Crystal; Space group; System; lab value; Method; Remark; Result
CsCl-type GaIr; -; -; a = 3.004 Å (diffraction); RPBE; -; lattice parameter a 3.075 Å
GaN with 50% cation-site Sc doping in the layered-hexagonal (h-BN-type) phase, layers held planar; -; on a wurtzite-phase (0001) template at -2% epitaxial strain, single quasirandom Ga24Sc24N48 supercell; -; DFT-LDA; not checked against measurements; "lattice parameter a 3.291 Å; c 4.722 Å"
wz-GaN with a cation-site In concentration of 33.3%; -; (0001) film, εxx = εyy = 0%, single SQS cell (Ga32In16N48); -; r2SCAN+rVV10; not checked against measurements; "lattice parameter a 3.295 Å; c 5.349 Å"
Cr-substituted polar orthorhombic ZrO2 with Cr on 6.25% of cation sites and 1.56% of the O sites vacant to compensate it; -; relaxed lattice parameters and positions (zero stress), one Zr30Cr2O63 SQS, no configurational averaging; -; DFT (PBEsol); not checked against measurements; "lattice parameter a 5.246 Å; unit-cell parameter b 5.041 Å; c 5.054 Å"
PTi2; #189; -; a = 6.715, c = 3.462 Å (Fe2P type); DFT (r2SCAN); -; "lattice parameter a 6.603 Å; lattice constant c 3.502 Å"
Ag2InMg; #225; -; -; DFT (PBEsol); the lattice has imaginary phonons at 295 K in one or more functionals; lattice parameter a 6.641 Å
wurtzite AlN co-doped with Zn (25% of cation sites) and Ti (25% of cation sites); -; relaxed lattice parameters and positions (zero stress), one Al24Zn12Ti12N48 SQS, no configurational averaging; -; DFT-LDA; not checked against measurements; "lattice parameter a 3.166 Å; c 5.013 Å"
Ta/N co-substituted polar orthorhombic ZrO2, Ta at 3.12% of the cation sublattice and N at 1.56% of the anion sublattice; -; relaxed lattice parameters and positions (zero stress), one Zr31TaO63N SQS, no configurational averaging; -; r2SCAN+rVV10; not checked against measurements; "lattice parameter a 5.268 Å; unit-cell parameter b 5.055 Å; c 5.081 Å"
NbPd2; Immm; -; -; DFT (PBEsol); -; "lattice parameter a 2.8038 Å; b-axis lattice constant 3.911 Å; lattice constant c 8.3478 Å"
wurtzite ZnO with Ca on 25% of the cation sites; -; stress-free, one quasi-random Zn36Ca12O48 cell; -; hybrid DFT (HSE06); not checked against measurements; "lattice parameter a 3.385 Å; c 5.265 Å"
wurtzite AlN with Gd on 8.33% of the cation sites; -; stress-free, one quasi-random Al44Gd4N48 cell; -; hybrid DFT (HSE06); not checked against measurements; "lattice parameter a 3.171 Å; c 5.030 Å"
polar orthorhombic HfO2 (space group Pca2₁); -; (111) film, biaxial in-plane strain of +3%; -; DFT-LDA; not checked against measurements; "lattice parameter a 5.253 Å; unit-cell parameter b 5.041 Å; c 5.044 Å"